Simulation summary

When MgBi$_{2}$TiO$_{6}$ in R$\bar{3}$, rhombohedral (+1% equibiaxial strain in (0001)) is calculated with HSE, the calculated lowest direct band-gap energy E$_{dir}$ is 3.705 eV. As measured, CdSnO3 (Pnma) has an optical gap of 3.0 eV (at an unstated temperature). When CdSnO$_{3}$ (cadmium metastannate) in C2/m, monoclinic is calculated with DFT-LDA, the calculated lowest direct band-gap energy E$_{dir}$ is 0.407 eV. When ScAlB2N4 in Pm is calculated with r2SCAN0, the calculated lowest direct band-gap energy E$_{dir}$ is 4.708 eV. When Sr$_{2}$TiSnO$_{6}$ in P4/mmm, tetragonal (at the lattice parameters of Ba$_{2}$TiSnO$_{6}$) is calculated with TPSS, the calculated lowest direct band-gap energy E$_{dir}$ is 2.725 eV. In experiments on unstrained KTaO3 (Pm-3m), the smallest direct gap is 4.35 eV (single crystal, spectroscopic ellipsometry). We ran GGA-PBE on perovskite KTO (+2% equibiaxial strain in (001)) and found that its calculated lowest direct band-gap energy E$_{dir}$ is 2.624 eV. When GeSiO$_{4}$ in P321, trigonal is calculated with HSE06@PBE, the calculated lowest direct band-gap energy E$_{dir}$ is 5.916 eV. When InGaSe2 in P-6m2 (-1.6% biaxial strain in the (0001) plane) is calculated with r2SCAN+D3(BJ), the calculated lowest direct band-gap energy E$_{dir}$ is 1.336 eV. When CsInO$_{2}$ in P6$_{3}$/mmc, hexagonal (under an applied pressure of 8 GPa) is calculated with HSE06@PBE, the calculated lowest direct band-gap energy E$_{dir}$ is 3.991 eV. Experiment gives unstrained Rb2SnCl6 (Fm-3m) an optical gap of 4.42 eV (powder, diffuse reflectance). We ran HSE on vacancy-ordered double perovskite rubidium hexachlorostannate (-3% strain applied along the [110] axis) and found that its calculated lowest direct band-gap energy E$_{dir}$ is 3.734 eV. We ran PBE0@PBE on HfSnO$_{4}$ in Cmmm, orthorhombic (under an applied pressure of 7.5 GPa) and found that its calculated lowest direct band-gap energy E$_{dir}$ is 5.210 eV. We ran GW (G0W0 from PBE) on YGaAl$_{2}$N$_{4}$ in P$\bar{4}$2m, tetragonal and found that its calculated lowest direct band-gap energy E$_{dir}$ is 3.707 eV. We ran WC on MgS (magnesium sulphide) in P6$_{3}$mc, hexagonal (under an applied pressure of 6 GPa) and found that its calculated lowest direct band-gap energy E$_{dir}$ is 3.722 eV. When Cd$_{6}$Se$_{5}$Te in Cm, monoclinic is calculated with PBE0@PBE, the calculated lowest direct band-gap energy E$_{dir}$ is 1.791 eV. We ran DFT-LDA on a two-dimensional (2D) nanosheet of Hf$_{2}$SSe$_{3}$ and found that its calculated lowest direct band-gap energy E$_{dir}$ is 0.703 eV. As measured, AlN (F-43m) has a smallest direct gap of 5.93 eV (film, spectroscopic ellipsometry). We ran PBE0 on zinc blende aluminum nitride and found that its calculated lowest direct band-gap energy E$_{dir}$ is 6.244 eV. When CdPTe$_{3}$ in C2/m, monoclinic (+3.6% equibiaxial strain in (001)) is calculated with PBE+D3(BJ), the calculated lowest direct band-gap energy E$_{dir}$ is 0.694 eV. We ran r2SCAN+rVV10 on TiSiO$_{4}$ (titanium orthosilicate) in F$\bar{4}$3m, cubic and found that its calculated lowest direct band-gap energy E$_{dir}$ is 4.786 eV. When ZrO2 (monoclinic, P21/c) is measured, the smallest direct gap is 5.3 eV (electron energy loss spectroscopy). We ran GGA-PBEsol on anatase-type zirconium dioxide and found that its calculated lowest direct band-gap energy E$_{dir}$ is 4.108 eV. When Li2CuTeS3I in Cm is calculated with PBE0, the calculated lowest direct band-gap energy E$_{dir}$ is 2.976 eV. When unstrained ZnTe (cubic, F-43m) is measured, the band gap is 2.25 eV (300 K). When ZnTe (zinc telluride) in F$\bar{4}$3m, cubic (-4.5% strain applied along the [110] axis) is calculated with GW (G0W0 from PBE), the calculated lowest direct band-gap energy E$_{dir}$ is 1.791 eV. In experiments on unstrained SiC (cubic, F-43m), the smallest direct gap is 6.0 eV (300 K). When 21R-silicon carbide (-0.8% equibiaxial strain in (0001)) is calculated with vdW-DF-C09, the calculated lowest direct band-gap energy E$_{dir}$ is 2.911 eV. When Sc$_{2}$GaAlO$_{6}$ in P$\bar{6}$m2, hexagonal (under an applied pressure of 4 GPa) is calculated with HSE, the calculated lowest direct band-gap energy E$_{dir}$ is 5.550 eV. When 1T-hafnium disulphide in P$\bar{3}$m1, trigonal is calculated with r²SCAN, the calculated lowest direct band-gap energy E$_{dir}$ is 1.846 eV. When CsBa2AsBr2 in P-6m2, no. 187 (-0.75% (0001) biaxial strain) is calculated with GGA-PBEsol, the calculated lowest direct band-gap energy E$_{dir}$ is 1.029 eV. We ran r²SCAN on Zn4SeTe3 in Pm and found that its calculated lowest direct band-gap energy E$_{dir}$ is 1.332 eV. When PbSi$_{4}$C$_{7}$ in P$\bar{6}$, hexagonal (-0.75% strain applied along the [1$\bar{1}$00] axis) is calculated with DFT-LDA (remark: doubtful: the gap is so narrow that the bands may be crossed or inverted), the calculated lowest direct band-gap energy E$_{dir}$ is 0.122 eV. We ran LAK on HfTiSi$_{8}$C$_{10}$ in Cm, monoclinic and found that its calculated lowest direct band-gap energy E$_{dir}$ is 1.589 eV. When a two-dimensional (2D) nanosheet of WMoS$_{2}$Te$_{2}$ (biaxial strain ε$_{∥}$ = +2.4%) is calculated with HSE06@PBE, the calculated lowest direct band-gap energy E$_{dir}$ is 1.396 eV. Measurements on unstrained LiNbO3 (R3c) find a smallest direct gap of 4.3 eV (single crystal, 298 K, direct transition). When paraelectric LiNbO3 in R-3c (+3% biaxial strain in the (0001) plane, other dimensions held) is calculated with rev-vdW-DF2, the calculated lowest direct band-gap energy E$_{dir}$ is 2.378 eV. When ZnSnO$_{2}$ in P4mm, tetragonal is calculated with HSE06@PBE, the calculated lowest direct band-gap energy E$_{dir}$ is 2.574 eV. We ran AM05 on PbZr3O4F6 in Fm-3m (at 8 GPa) and found that its calculated lowest direct band-gap energy E$_{dir}$ is 3.465 eV. In the lab, unstrained C (Fd-3m) shows a smallest direct gap of 7.3 eV (ultraviolet reflectance with Kramers-Kronig analysis). When C (carbon) in Fd$\bar{3}$m, cubic (-2% equibiaxial strain in (001)) is calculated with GGA-PBEsol, the calculated lowest direct band-gap energy E$_{dir}$ is 5.423 eV.